DFT results

RbAu₃Se₂ (P3̄m1, No. 164) by MACE-MPA-0 (machine-learned potential) => shear modulus (VRH average) 3.64 GPa, Young's modulus (Voigt–Reuss–Hill average) 9.61 GPa, c11 14.60 GPa, c12 8.92 GPa, c13 7.49 GPa, c33 8.37 GPa
ordered Na₀.₈Li₀.₂Br (I4/mmm, No. 139) by PET-MAD-S 1.6 (machine-learned potential) => shear modulus (VRH average) 14.15 GPa, Young's modulus (Voigt–Reuss–Hill average) 35.23 GPa, c11 40.00 GPa, c12 17.30 GPa, c13 11.02 GPa, c33 48.52 GPa
NbTi₃O₈ (Pmm2, No. 25) by MACE-MPA-0 (machine-learned potential) => shear modulus (VRH average) 25.35 GPa, Young's modulus (Voigt–Reuss–Hill average) 70.03 GPa, Poisson's ratio ν_H in the Hill approximation 0.381, speed of sound (longitudinal, polycrystalline) 6.883 km s⁻¹, isotropic aggregate V_S 3.015 km s⁻¹, Θ_D (elastic) 386.1 K
Ta₆MnCoC₈ (C2/m, No. 12) by MACE-MPA-0 (machine-learned potential) => shear modulus (VRH average) 126.3 GPa, Young's modulus (Voigt–Reuss–Hill average) 337.6 GPa
AlGa₂P₃ (Imm2, No. 44), at 8 GPa by PET-OMat-S (machine-learned potential) => shear modulus (VRH average) 49.63 GPa, Young's modulus (Voigt–Reuss–Hill average) 129.5 GPa, Poisson's ratio ν_H in the Hill approximation 0.305, speed of sound (longitudinal, polycrystalline) 6.865 km s⁻¹, isotropic aggregate V_S 3.639 km s⁻¹, Θ_D (elastic) 452.6 K
HfZrGeTiO₈ (I4̄, No. 82), on the lattice of HfZrGeSiO8 by SevenNet-0+D3(BJ) (machine-learned potential) => shear modulus (VRH average) 46.20 GPa, Young's modulus (Voigt–Reuss–Hill average) 130.8 GPa, c11 409.5 GPa, c12 217.2 GPa, c13 172.2 GPa, c33 378.8 GPa
Ni (Fd-3m) by PET-OMat-S (machine-learned potential) => shear modulus (VRH average) 77.87 GPa, Young's modulus (Voigt–Reuss–Hill average) 204.6 GPa, c11 260.8 GPa, c12 143.7 GPa, c44 94.25 GPa, Poisson's ratio ν_H in the Hill approximation 0.313; vs observed: Ni (fcc, Fm-3m): shear modulus 79 GPa (polycrystal), Young's modulus 207 GPa (average); Ni (phase not stated): Poisson's ratio 0.31 (polycrystal, 298 K, wrought, value given for metal and its alloys)
zinc-blende GaAs (F-43m) by MACE-MPA-0 (machine-learned potential) => shear modulus (VRH average) 33.22 GPa, Young's modulus (Voigt–Reuss–Hill average) 85.08 GPa, c11 92.01 GPa, c12 50.92 GPa, c44 45.84 GPa, Poisson's ratio ν_H in the Hill approximation 0.281; vs observed: shear modulus 46.6 GPa, Young's modulus 118 GPa, C11 119 GPa (cubic, 298 K), C12 53.8 GPa (cubic, single crystal), C44 59.9 GPa (zincblende, single crystal, 77 K), Poisson's ratio 0.24
Ti2MoCN2 (Imm2) by PET-MAD-S 1.6 (machine-learned potential) => shear modulus (VRH average) 131.4 GPa, Young's modulus (Voigt–Reuss–Hill average) 338.5 GPa
Nb₂S₅ (I4/mmm, No. 139) by MACE-MPA-0 (machine-learned potential) => shear modulus (VRH average) 11.52 GPa, Young's modulus (Voigt–Reuss–Hill average) 32.05 GPa, c11 69.30 GPa, c12 55.38 GPa, c13 36.23 GPa, c33 56.09 GPa
ordered PbZr₀.₅Hf₀.₅O₃ (R3m, No. 160) by MACE-MPA-0 (machine-learned potential) => shear modulus (VRH average) 57.28 GPa, Young's modulus (Voigt–Reuss–Hill average) 149.2 GPa, c11 231.5 GPa, c12 96.82 GPa, c13 77.99 GPa, c33 179.8 GPa
Pd4B3 (C2/c) by SevenNet-0 (machine-learned potential) => shear modulus (VRH average) 35.37 GPa, Young's modulus (Voigt–Reuss–Hill average) 99.34 GPa, Poisson's ratio ν_H in the Hill approximation 0.404, speed of sound (longitudinal, polycrystalline) 4.825 km s⁻¹, isotropic aggregate V_S 1.933 km s⁻¹, Θ_D (elastic) 289.0 K